Al3BAs4 in P3m1 | GFN1-xTB (tight binding) | average volume per atom 19.5 A^3/atom
tetragonal SrSnO3 in I4/mcm | rSCAN | average volume per atom 13.3 A^3/atom; vs expt.: SrSnO3 (Pnma): volume = 13.13 Å³/atom (diffraction)
In5N4As in Imm2 | SevenNet-l3i5 (machine-learned potential) | average volume per atom 18.2 A^3/atom
BaAgO2 in Cmcm | PET-OMAD-S (machine-learned potential) | average volume per atom 17.8 A^3/atom
ε-iron | PET-OMAD-S (machine-learned potential) | average volume per atom 9.8 A^3/atom; vs expt.: Fe (Im-3m): volume = 11.64 Å³/atom (10 K, diffraction)
Cd3HgZnTe5 in Cm | PET-OMAD-S+D3(BJ) (machine-learned potential) | average volume per atom 31.7 A^3/atom
ordered Hf0.5Zr2.5SiO8 in I-4m2 | r2SCAN | average volume per atom 10.6 A^3/atom
ordered W0.75Mo0.25S1.25Te0.25Se0.5 in Pm | rev-vdW-DF2 | average volume per atom 19.7 A^3/atom